[revTPSS] 2H-Si: calculated smallest direct gap = 1.126 eV; vs experimental value: Si (Fd-3m): smallest direct gap 3.35 eV (298 K, unstrained, E0' transition at zone centre)
[HSE06@PBE] Na2Be2O3 (P21/c), (001) surface, 9.8 Å film: calculated smallest direct gap = 4.656 eV
[GLLB-SC] Ge2Sc2Se5 (P-3m1, no. 164), atomically thin sheet, 1 layer: calculated smallest direct gap = 1.563 eV
[DFT-PBEsol] Mg2ZnO3 (P-3m1, no. 164), (10-10) face, 7.8 Å film (remark: doubtful: the gap is so narrow that the bands may be crossed or inverted): calculated smallest direct gap = 0.136 eV
[DFT (LDA)] In2GaAs3 (P3m1, no. 156), (11-20) face, 4.3 Å film: calculated smallest direct gap = 1.643 eV
[HSE06@PBE] Si3N4, (0001) surface slab, about 7 Å thick, with As for the outermost N: calculated smallest direct gap = 2.004 eV
[DFT-PBE] SnSi2Ge3 (I-4m2, no. 119) (remark: doubtful: the gap is so narrow that the bands may be crossed or inverted): calculated smallest direct gap = 0.052 eV
[DFT-HSE06] HgCd2S2Se (P3m1, no. 156), (11-20) face, 8.4 Å film: calculated smallest direct gap = 2.125 eV
[DFT-HSE06] Al2AsBi (P3m1, no. 156): calculated smallest direct gap = 0.213 eV
[DFT (LDA)] Sc2TiSiO7 (Cm), (010) surface, 4.3 Å film: calculated smallest direct gap = 3.335 eV
[HSE06@PBE] PbSe, (001) surface slab, about 9 Å thick, with Ge for the outermost Pb: calculated smallest direct gap = 1.085 eV
[AM05] In2GaSb3 (Imm2, no. 44), (100) face, 9.0 Å film: calculated smallest direct gap = 0.927 eV
[DFT (LDA)] PtAsF (P3m1, no. 156), atomically thin sheet, 1 layer: calculated smallest direct gap = 2.019 eV
[DFT-r2SCAN] LiGaAsI (R3m, no. 160), (11-20) face, 10.4 Å film: calculated smallest direct gap = 1.319 eV
[HSE06@PBE] CdZnSe2 (R3m), (11-20) surface, 4.1 Å film: calculated smallest direct gap = 2.995 eV; vs experimental value: bulk CdZnSe2 (alloy, F-43m): band gap 2.1 eV (experimental value quoted from Adachi's 2009 compilation)
[DFT-PBE] Ga2AlSb3 (P3m1, no. 156), (11-20) face, 4.4 Å film: calculated smallest direct gap = 1.302 eV